According to PBEsol, Ta3Sn (Pm-3n) (-1% biaxial strain in the (110) plane) has a V/N of 18 Å³ per atom. In experiments on unstrained Ta3Sn (Pm-3n), the volume is 18.36 Å³/atom (diffraction).
At the r²SCAN level, niobium monocarbide (NbC) (P-6m2) (-1.6% uniaxial strain along [0001]) shows a V/N of 11 Å³ per atom. Experimentally, unstrained NbC (Fm-3m) has a volume of 11.16 Å³/atom (diffraction).
According to r²SCAN, Sc2TiO (P6_3/mmc) (+2% biaxial strain in the (0001) plane) has a V/N of 17 Å³ per atom.
According to PET-OMat-S (machine-learned potential), HfFe6Ge4Si2 (P6/mmm) has a V/N of 13 Å³ per atom.
At the TM level, beta-molybdenum digermanide (I4/mmm) (+1.6% uniaxial strain along [110]) shows a V/N of 15 Å³ per atom. As measured, unstrained MoGe2 (Pnma) has a volume of 15.65 Å³/atom (diffraction).
At the PET-MAD-S 1.6 (machine-learned potential) level, SrCaMg4O6 (C2/m) (+1% biaxial strain in the (001) plane) shows a V/N of 12 Å³ per atom.
At the PBEsol level, LiO2I (C2/c) shows a V/N of 14 Å³ per atom.
According to HSE06, Ag4Au5Zn (P2/m) has a V/N of 17 Å³ per atom.
At the MACE-MPA-0 (machine-learned potential) level, RbSmO2 (R-3m) (+0.75% uniaxial strain along [0001]) shows a V/N of 19 Å³ per atom. As measured, unstrained RbSmO2 (R-3m) has a volume of 18.23 Å³/atom (diffraction).
At the HSE06 level, CuAl3As2Te2 (P-4m2) shows a V/N of 25 Å³ per atom.
According to LDA, Pt2Ge3 (P63/mmc) has a V/N of 17 Å³ per atom.
According to r²SCAN+D3(BJ), Zr4SeS5Te2 (P1) has a V/N of 26 Å³ per atom.